MgZnMo2N4 (P-3m1) by PET-OMat-S (machine-learned potential) (remark: without LO-TO splitting) -> highest phonon wavenumber at q = 0 (without LO–TO splitting) 733 cm^-1
In4SbPBi2 (I-4), +1% biaxial strain in the (001) plane by r²SCAN -> unit-cell edge length a 6.563 Å, c-axis lattice parameter 12.76 Å, density ρ 6.223 g/cc, average nearest-neighbor distance ⟨dNN⟩ 2.712 Å, minimum first-shell distance around Sb 2.839 Å, largest Sb–ligand distance in the first coordination shell 2.839 Å
Sc2Na2S3Te (C2) by TASK -> electron effective mass m* 1.95 m0
gallium sulfide (GaS) (R-3m), -2% axial strain in the [11-20] direction by rev-vdW-DF2 -> ΔE vs. the undeformed cell 2.808 meV per atom, uniaxial stress σ (positive in tension) -2.055 GPa
cadmium mercury zinc selenide (Cd2HgZnSe4) (I-4) by MACE-MPA-0 (machine-learned potential) -> shear modulus (VRH average) 14.94 GPa, E_VRH 40.13 GPa, maximum phonon frequency at Γ (simulation cell) 183.6 cm^-1, enthalpy of mixing ΔH_mix from the I-42m end members Hg3ZnSe4 and Cd3ZnSe4 0.933 meV per atom, Poisson's ratio from the Hill-averaged bulk and shear moduli 0.343, longitudinal sound speed in the polycrystalline material 3.272 km/s
ThCs2BrCl4I (I4mm) by PBEsol -> computed VBM–CBM gap 3.91 eV
aluminum sulfide (AlS) (P63/mmc), at 6 GPa by LDA -> V/N 18.5 Å3/atom
AuAsSe (Cm) by r2SCAN+D3(BJ) -> lowest ω_opt(Γ) (< 0 if imaginary) 64.64 cm^-1
zinc indium tin oxide (ZnIn2SnO6) (R3) by LDA (VWN) -> computed minimum direct band gap 1.289 eV
Zr2MoPt intermetallic (Fm-3m) by PBEsol (remark: without LO-TO splitting) -> highest phonon wavenumber at q = 0 (without LO–TO splitting) 207 cm^-1
KRb5O2Te (P4/mmm) by HSE06 -> computed VBM–CBM gap 1.19 eV
gold indium selenide (AuInSe2) (R3m) by HLE17 -> computed VBM–CBM gap 0.00 eV
Cd2AsI (I-42d) by PBEsol -> shear modulus (VRH average) 10.31 GPa, E_VRH 28.04 GPa, C11 39.76 GPa, C12 29.21 GPa, C13 29.33 GPa
sodium magnesium copper fluoride (NaMgCuF6) (P312) by HSE06 -> V/N 12.6 Å3/atom
BiCdCaK2Sb (I212121) by HSE06 -> formation energy from the elements -0.69 eV per atom
wurtzite ZnTe (P63mc), +3% biaxial strain in the (11-20) plane by GLLB-SC -> computed VBM–CBM gap 1.37 eV [experiment: ZnTe (P63mc): band gap 2.3 eV (nanostructure, micro-photoluminescence of single nanowires at room temperature)]
Cd3S2Se (Immm), at 1 GPa by MS-B86bl -> V/N 21.3 Å3/atom
indium bismuth telluride (InBi2Te) (P-1) by PET-OMat-S (machine-learned potential) -> θD^el 110.2 K
FeCo3Sn8 intermetallic (P422) by BLYP (remark: doubtful: it includes the strain energy of another functional's geometry) -> enthalpy of mixing ΔH_mix from the I4/mcm end members FeSn2 and CoSn2 28.21 meV per atom
InNiBi intermetallic (F-43m), same cell size and shape as InNiSb by PBEsol -> total magnetic moment per atom 0.00 μ_B/atom
VZnAgS2O2 (C2) by B3PW91 -> computed VBM–CBM gap 2.61 eV
strontium platinum hydride (SrPtH4) (Immm) by PBEsol -> polycrystalline shear wave velocity 1.727 km/s, θD^el 252.4 K
TaAl intermetallic (I41/amd) by MS2 (remark: doubtful: it includes the strain energy of another functional's geometry) -> formation energy from the elements -0.17 eV per atom [experiment: TaAl (phase not stated): formation enthalpy -19.2 kcal/mol (298 K)]
hafnium zirconium titanium nitride (HfZr2TiN2) (Amm2) by HSE06 -> density of states within about 0.2 eV of the Fermi energy 0.381 states/eV per atom